Task: estimate the PBE0 result for a (100)-oriented surface of CoMgO2 in Pmn21 (slab thickness = 4.9 Å) (remark: not the ground state).
Answer: net spin moment 0.75 μ_B/atom

Task: estimate the r²SCAN+rVV10 result for substitutional Sn on the P site (SnP) in lithium hexafluorophosphate in R-3 ((0001) biaxial strain ε_∥ = +3% (ordered-cell indexing), 1 of 4 sublattice sites).
Answer: total spin magnetic moment of the cell 0.989 μ_B and largest atomic spin magnetic moment 0.088 μ_B

Q: What does PBEsol give for Cu3MnNi4 in I4/mmm?
A: The largest atomic spin magnetic moment is 3.249 μ_B.

Q: What does MACE-MPA-0 (machine-learned potential) give for a (110)-oriented surface of Hf2CN in P4/mmm (slab thickness = 6.8 Å)?
A: The surface energy γ is 1.77 J/m^2.

Task: estimate the LDA result for a (100) film of ZrAl3 (about 8 Å thick, with Ir for the outermost Al).
Answer: average DOS within approximately ±0.2 eV of the Fermi level 0.715 states/eV per atom

Task: estimate the LDA result for orthorhombic tridymite (silicon dioxide) in C2221.
Answer: computed minimum direct energy gap 5.354 eV
As measured, SiO2 (P42/mnm) has an optical gap of 8.75 eV (single crystal, 290 K, optical absorption threshold).

Q: What does PBE give for a neutral Sr vacancy (VSr) in MgCu2-type Al2Sr in Fd-3m (simulation box of 24 atoms)?
A: The average DOS within approximately ±0.4 eV of the Fermi level is 0.541 states/eV per atom.

Task: estimate the PBEsol result for a (001)-oriented film of scandium mononitride (thickness ≈ 11 Å, Y substituted for the outermost Sc).
Answer: WF 2.41 eV

Task: estimate the WC result for a neutral Al antisite on the As site (AlAs) (next to 5 Al and 1 Ga) in ordered Ga0.25Al0.75As in P2/m (32-atom host supercell, chemical potentials taken from the elemental phases) (remark: doubtful: it includes the strain energy of another functional's geometry).
Answer: E_f 1.30 eV

Q: What does PET-OMat-S (machine-learned potential) give for diamond cubic Si in Fd-3m?
A: The average volume per atom is 20.4 A^3/atom.
Experimentally, it has a volume of 20.02 Å³/atom (298 K, diffraction).

Q: What does PBEsol+U give for a (100)-oriented surface of sodium lanthanum titanate in I-42m (slab thickness = 5.5 Å) (remark: doubtful: it includes the strain energy of another functional's geometry)?
A: The surface energy γ is 1.13 J/m^2.

Q: What does PBEsol give for the (001) surface of FeB in Pnma (5.9 Å film)?
A: The WF is 4.83 eV.
In experiments on FeB (Pnma), the work function is 3.6 eV.

Task: estimate the vdW-DF-cx result for substitutional O on the N site (ON) (next to 3 Ge) in ordered Ge1.5Si1.5N4 in P-6 (1-in-16 replacement) (remark: doubtful).
Answer: total spin magnetic moment of the cell 0.499 μ_B and largest atomic spin magnetic moment 0.059 μ_B

Task: estimate the HSE06 result for a neutral Rb-on-Cs antisite in CsRbGa2S4 in C2 (32-atom cell).
Answer: computed widest band gap in the vicinity of the Fermi level 4.014 eV and computed energy separation between the highest filled and lowest empty states 4.014 eV

Q: What does PBEsol give for a (100)-oriented surface of Cu2NbTi in P2/m (slab thickness = 9.6 Å)?
A: The average nearest-neighbor distance ⟨d_NN⟩ is 2.605 Å, the film thickness (nucleus to nucleus) is 7.704 Å and the minimum interatomic distance is 2.557 Å.

Task: estimate the LDA result for a (010)-oriented surface of AlIn2PAs2 in Cm (slab thickness = 8.3 Å).
Answer: average nearest-neighbor distance ⟨d_NN⟩ 2.426 Å, film thickness (nucleus to nucleus) 6.816 Å and minimum interatomic distance 2.309 Å

Q: What does PBEsol give for substitutional Mn on the Ti site (MnTi) in ordered Hf0.5Ti0.5GeSi in F222 (1-in-6 replacement)?
A: The ΔE_sub is 1.80 eV.

Q: What does HSE06@PBE give for a (010)-oriented surface of Al2GaAs3 in Imm2 (slab thickness = 12.2 Å)?
A: The computed minimum direct energy gap is 2.273 eV.

Q: What does LAK give for a (11-20)-oriented surface of h-BN-type magnesia (slab thickness = 7.0 Å)?
A: The conduction band minimum below the vacuum level is 2.15 eV.
Experiment gives MgO (Fm-3m) an electron affinity of 1 eV.

Task: estimate the optB88-vdW result for KIn2Ga2 in I4/mmm.
Answer: average DOS within approximately ±0.4 eV of the Fermi level 0.305 states/eV per atom

Task: estimate the PBEsol result for the (110) surface of B2 IrAl in Pm-3m (12.7 Å film).
Answer: surface energy γ 2.02 J/m^2

Task: estimate the r²SCAN result for substitutional Ba on the Sr site (BaSr) in NbTiSr2O6 in I4/m (1-in-6 replacement).
Answer: average DOS within approximately ±0.4 eV of the Fermi level 0.218 states/eV per atom

Q: What does revPBE give for the (10-10) surface of lonsdaleite (C) in P63/mmc (4.4 Å film, hydrogen-capped) (remark: doubtful: it includes the strain energy of another functional's geometry)?
A: The γ (relative to bulk and molecular H2) is -0.586 J/m^2.

Task: estimate the PBEsol result for the (101) surface of Bi2O2Se in I4/mmm (3.7 Å film).
Answer: average nearest-neighbor distance ⟨d_NN⟩ 2.277 Å, film thickness (nucleus to nucleus) 1.965 Å and minimum interatomic distance 2.114 Å